Relaxed structures from a DFT study of P on O's site in HfO2 (Pca21)

They can include metastable forms and reference structures, such as a clean host or a free molecule. Learned potentials proposed many of the starting structures, and made any amorphous part.

A periodic cell (Hf32O63P, charge +7), relaxed in r2SCAN with forces of up to 0.31 eV/Å left:
96
Lattice="10.4923 0 0 5.2462 -10.0601 0 5.2462 0 -10.1175" pbc="T T T"
Hf 18.502 -6.254 -10.101
O 14.401 -9.799 -8.892
O 19.735 -9.765 -8.885
O 17.178 -5.205 -8.863
O 14.686 -4.957 -8.904
O 11.753 -0.262 -8.902
O 6.589 -0.169 -8.84
O 9.365 -4.944 -8.75
O 11.249 -7.776 -8.472
O 16.441 -7.969 -8.39
O 8.502 -7.279 -8.302
O 13.879 -7.183 -8.335
O 8.461 -2.147 -8.311
O 13.702 -1.903 -8.296
O 16.157 -2.946 -8.211
O 10.942 -2.826 -8.241
O 12.216 -4.837 -7.95
Hf 18.109 -9.016 -7.642
Hf 12.901 -8.788 -7.611
Hf 7.498 -3.764 -7.63
Hf 5.073 -0.967 -7.612
Hf 10.148 -0.99 -7.592
Hf 10.126 -6.487 -7.512
Hf 15.692 -6.395 -7.498
Hf 14.097 -3.628 -7.522
P 11.387 -3.814 -7.174
O 10.297 -4.589 -6.423
O 9.078 -9.879 -6.334
O 14.243 -9.832 -6.331
O 11.683 -0.31 -6.336
O 6.419 -0.06 -6.305
O 6.657 -5.264 -6.224
O 14.525 -4.998 -6.146
O 12.275 -3.136 -6.121
O 12.167 -7.564 -5.979
O 4.388 -2.364 -5.963
O 17.512 -7.991 -5.933
O 14.962 -7.358 -5.807
O 7.101 -2.827 -5.825
O 9.741 -2.106 -5.808
O 9.522 -7.153 -5.726
Hf 15.887 -8.999 -5.051
Hf 7.98 -1.145 -5.069
Hf 13.309 -1.128 -5.057
Hf 10.635 -8.808 -5.029
Hf 13.389 -6.309 -4.895
Hf 5.504 -3.897 -4.916
Hf 7.703 -6.555 -4.728
Hf 10.274 -3.575 -4.526
O 11.862 -5.086 -3.982
O 9.25 -9.923 -3.86
O 9.104 -5.018 -3.88
O 14.487 -9.942 -3.777
O 6.63 -0.167 -3.812
O 11.88 -0.222 -3.791
O 14.554 -4.893 -3.676
O 6.6 -5.189 -3.58
O 6.151 -7.733 -3.492
O 11.323 -7.817 -3.355
O 8.762 -2.417 -3.422
O 3.377 -2.253 -3.41
O 8.692 -7.377 -3.169
O 13.942 -7.289 -3.237
O 6.039 -2.797 -3.249
O 11.305 -2.792 -3.035
Hf 10.344 -6.238 -2.595
Hf 5.061 -1.171 -2.554
Hf 7.697 -8.981 -2.492
Hf 12.935 -8.925 -2.503
Hf 13.013 -3.888 -2.534
Hf 5.109 -6.244 -2.406
Hf 7.661 -3.845 -2.368
Hf 10.29 -1.128 -2.438
O 11.756 -5.282 -1.363
O 9.087 -9.912 -1.301
O 14.329 -9.89 -1.269
O 9.128 -4.869 -1.306
O 1.21 -0.218 -1.25
O 6.455 -0.215 -1.312
O 3.846 -4.856 -1.202
O 6.465 -5.252 -0.986
O 7.135 -7.891 -0.808
O 9.789 -7.222 -0.776
O 4.461 -2.198 -0.79
O 12.378 -7.92 -0.742
O 4.486 -7.244 -0.73
O 7.061 -2.853 -0.653
O 9.696 -2.23 -0.733
O 1.925 -2.908 -0.628
Hf 10.646 -8.934 -0.057
Hf 10.703 -3.924 -0.144
Hf 5.4 -8.882 -0.036
Hf 8.166 -6.323 -0.014
Hf 5.254 -3.835 -0.038
Hf 2.747 -1.17 -0.005
Hf 7.987 -1.158 -0.022

A periodic cell (Hf32O63P, charge +6, atomic moments summing to 0.7 μB), relaxed in r2SCAN with forces of up to 0.45 eV/Å left:
96
Lattice="10.4923 0 0 5.2462 -10.0601 0 5.2462 0 -10.1175" pbc="T T T"
Hf 18.504 -6.245 -10.088
Hf 7.984 -1.177 -10.116
O 14.404 -9.805 -8.886
O 19.723 -9.735 -8.89
O 17.174 -5.19 -8.866
O 14.712 -4.953 -8.924
O 11.747 -0.252 -8.898
O 9.394 -4.965 -8.758
O 6.597 -0.13 -8.844
O 11.246 -7.761 -8.469
O 16.434 -7.947 -8.373
O 16.187 -2.808 -8.36
O 8.492 -7.266 -8.284
O 13.877 -7.179 -8.337
O 8.46 -2.163 -8.318
O 13.721 -1.899 -8.306
O 10.974 -2.833 -8.233
O 12.277 -4.838 -7.967
Hf 18.094 -9.001 -7.638
Hf 12.906 -8.777 -7.608
Hf 7.407 -3.744 -7.617
Hf 10.139 -1.014 -7.592
Hf 5.061 -0.93 -7.635
Hf 10.125 -6.476 -7.501
Hf 15.683 -6.352 -7.481
Hf 14.234 -3.618 -7.502
P 11.477 -3.815 -7.181
O 10.387 -4.597 -6.425
O 9.065 -9.866 -6.333
O 14.235 -9.845 -6.333
O 11.672 -0.324 -6.34
O 6.412 -0.061 -6.304
O 6.728 -5.342 -6.194
O 14.411 -5.054 -6.103
O 12.314 -3.111 -6.107
O 12.159 -7.579 -5.982
O 17.526 -8.036 -5.896
O 4.42 -2.329 -5.946
O 14.957 -7.374 -5.795
O 7.092 -2.835 -5.815
O 9.728 -2.111 -5.809
O 9.526 -7.152 -5.712
Hf 15.879 -9.007 -5.053
Hf 7.966 -1.15 -5.071
Hf 13.302 -1.14 -5.073
Hf 10.624 -8.815 -5.029
Hf 5.491 -3.944 -4.966
Hf 13.354 -6.343 -4.864
Hf 7.7 -6.568 -4.72
Hf 10.27 -3.585 -4.548
O 11.848 -5.099 -3.973
O 9.248 -9.931 -3.858
O 9.1 -5.024 -3.892
O 14.476 -9.947 -3.778
O 6.622 -0.171 -3.807
O 11.876 -0.233 -3.792
O 14.541 -4.904 -3.665
O 6.596 -5.206 -3.569
O 6.15 -7.746 -3.477
O 11.336 -7.81 -3.365
O 8.751 -2.42 -3.437
O 3.36 -2.249 -3.407
O 6.023 -2.806 -3.261
O 8.704 -7.393 -3.152
O 13.951 -7.304 -3.203
O 11.289 -2.803 -3.05
Hf 10.339 -6.235 -2.595
Hf 5.058 -1.191 -2.556
Hf 7.694 -8.993 -2.489
Hf 12.927 -8.932 -2.489
Hf 13.012 -3.891 -2.544
Hf 5.105 -6.236 -2.404
Hf 7.639 -3.837 -2.386
Hf 10.285 -1.131 -2.448
O 11.756 -5.285 -1.363
O 9.078 -9.916 -1.292
O 14.328 -9.89 -1.268
O 9.119 -4.868 -1.324
O 1.2 -0.218 -1.25
O 6.441 -0.206 -1.308
O 3.842 -4.847 -1.196
O 6.463 -5.248 -0.975
O 7.141 -7.884 -0.804
O 9.79 -7.215 -0.77
O 4.46 -2.194 -0.778
O 9.672 -2.236 -0.776
O 12.38 -7.919 -0.728
O 4.489 -7.232 -0.715
O 1.924 -2.901 -0.67
O 7.05 -2.843 -0.669
Hf 10.696 -3.907 -0.175
Hf 5.405 -8.868 -0.039
Hf 10.639 -8.924 -0.043
Hf 8.17 -6.303 -0.006
Hf 5.254 -3.835 -0.026
Hf 7.985 -1.166 -0.011

A periodic cell (Hf32O63P, charge +1), relaxed in r2SCAN with forces of up to 0.27 eV/Å left:
96
Lattice="10.4923 0 0 5.2462 -10.0601 0 5.2462 0 -10.1175" pbc="T T T"
Hf 13.273 -6.233 -10.104
O 19.7 -9.934 -8.959
O 14.55 -9.882 -8.85
O 9.201 -4.791 -8.89
O 11.863 -0.258 -8.869
O 6.669 -0.147 -8.9
O 17.166 -5.269 -8.839
O 11.93 -5.176 -8.822
O 14.546 -4.874 -8.839
O 16.51 -7.88 -8.319
O 13.746 -7.254 -8.29
O 11.156 -2.935 -8.251
O 5.929 -2.844 -8.322
O 13.818 -2.169 -8.333
O 8.555 -2.141 -8.275
O 8.866 -7.361 -8.156
P 10.526 -7.988 -8.058
Hf 18.115 -8.994 -7.574
Hf 15.564 -6.213 -7.571
Hf 7.628 -3.818 -7.593
Hf 13.013 -3.814 -7.557
Hf 10.326 -1.216 -7.584
Hf 5.081 -1.122 -7.616
Hf 13.035 -9.002 -7.525
Hf 10.352 -5.724 -7.464
O 9.069 -9.896 -6.342
O 14.364 -9.893 -6.33
O 6.441 -5.218 -6.33
O 14.338 -4.855 -6.316
O 9.03 -4.712 -6.267
O 6.525 -0.277 -6.322
O 11.702 -0.181 -6.344
O 11.766 -5.112 -6.226
O 7.189 -7.891 -5.784
O 15.051 -7.21 -5.779
O 7.154 -2.871 -5.764
O 12.419 -2.808 -5.766
O 4.545 -2.182 -5.818
O 12.485 -7.929 -5.741
O 9.811 -2.136 -5.726
O 9.835 -7.013 -5.594
Hf 10.677 -8.816 -5.154
Hf 5.42 -3.845 -5.051
Hf 15.928 -8.884 -5.041
Hf 8.043 -6.198 -5.029
Hf 13.303 -6.202 -5.026
Hf 10.681 -3.783 -4.952
Hf 8.026 -1.193 -5.043
Hf 13.321 -1.17 -5.043
O 14.52 -9.869 -3.83
O 9.303 -9.837 -3.824
O 6.659 -5.219 -3.781
O 11.928 -5.204 -3.753
O 9.287 -4.815 -3.752
O 14.541 -4.84 -3.791
O 6.649 -0.175 -3.813
O 11.913 -0.186 -3.829
O 11.204 -7.877 -3.26
O 13.837 -7.196 -3.253
O 5.954 -7.917 -3.23
O 8.55 -7.176 -3.199
O 5.963 -2.85 -3.243
O 11.232 -2.851 -3.203
O 3.353 -2.162 -3.248
O 8.578 -2.189 -3.246
Hf 7.737 -8.904 -2.555
Hf 12.924 -8.874 -2.57
Hf 10.309 -1.176 -2.572
Hf 5.094 -1.146 -2.558
Hf 5.092 -6.208 -2.536
Hf 10.317 -6.211 -2.531
Hf 7.702 -3.878 -2.516
Hf 12.976 -3.848 -2.512
O 9.101 -9.869 -1.273
O 14.323 -9.907 -1.348
O 11.723 -5.241 -1.251
O 3.849 -4.852 -1.278
O 1.265 -0.279 -1.335
O 6.47 -0.186 -1.282
O 6.455 -5.243 -1.245
O 9.079 -4.854 -1.239
O 4.495 -7.221 -0.771
O 7.135 -7.917 -0.729
O 12.419 -7.897 -0.708
O 9.779 -7.213 -0.7
O 1.943 -2.899 -0.678
O 7.155 -2.884 -0.709
O 4.552 -2.169 -0.721
O 9.789 -2.186 -0.744
Hf 5.384 -8.962 -0.222
Hf 13.277 -6.172 -0.063
Hf 10.668 -8.901 -0.014
Hf 10.654 -3.866 -0.004
Hf 5.428 -3.844 -0.021
Hf 2.806 -1.181 -0.012
Hf 8.035 -1.188 -0.042
